Computed values

Calculations on ordered CdS0.25Se0.75 [R3m] (+2% biaxial strain in the (0001) plane) with DFT-HSE06 yield a cell volume per atom of 28.7 Å3/atom.
Calculations on Zn3InGaSe6 [R3m] with DFT-r2SCAN yield a ρ_calc of 5.372 g cm⁻³, a mean NN distance of 2.458 Å, a lattice parameter a of 3.991 Å, a c lattice constant of 57.44 Å and an average distance from the Se site to its first coordination shell of 2.588 Å.
Calculations on ordered MgSe0.5Te0.5 [P3m1] (-0.5% biaxial strain in the (0001) plane) with DFT-HSE06 yield a computed energy gap of 2.61 eV.
With DFT-r2SCAN, we obtain for Y2NiZn [Fm-3m] a cell volume per atom of 20.8 Å3/atom.
With DFT-r2SCAN, we obtain for MgIrZn [I4mm] a formation energy per atom of -0.32 eV per atom.
Calculations on FeNiP [P-62m] (+1.8% shear strain between [11-20] and [0001]) with DFT-HSE06 yield a N(E) within ~0.2 eV of E_F of 0.208 states/eV per atom, a spin polarization near the Fermi level of 40.98 % and a maximum site-projected spin moment of 3.212 μ_B.
With DFT-HSE06, we obtain for ZrIn2Ga [I4/mmm] a computed energy gap of 0.00 eV.
With DFT-r2SCAN, we obtain for ordered In0.4Sc0.4Al0.2N [R3m] a frequency of the lowest Γ-point optical mode (negative values denote imaginary frequencies) of 95.23 cm-1.
Calculations on VWMo2Si8 [P4/mmm] with PET-OMat-S (machine-learned potential) yield a formation energy per atom of -0.43 eV per atom.
Experimentally, unstrained AlSb (F-43m) has a highest zone-centre phonon of 319 cm⁻¹ (infrared reststrahlen reflectivity). Calculations on aluminium antimonide (AlSb) [P63/mmc] (-2% biaxial strain in the (0001) plane) with MACE-MPA-0 (machine-learned potential) (remark: without LO-TO splitting) yield a highest Γ-point phonon frequency of 223 cm-1.
Experimentally, unstrained VPd3 (I4/mmm) has a volume of 14.34 Å³/atom (diffraction). With HISS, we obtain for TiAl3-type VPd3 (-2% biaxial strain in the (001) plane) (remark: doubtful) a cell volume per atom of 14.8 Å3/atom.
With DFT-r2SCAN, we obtain for ZnIr2Sn2 [C2/m] a computed energy gap of 0.00 eV.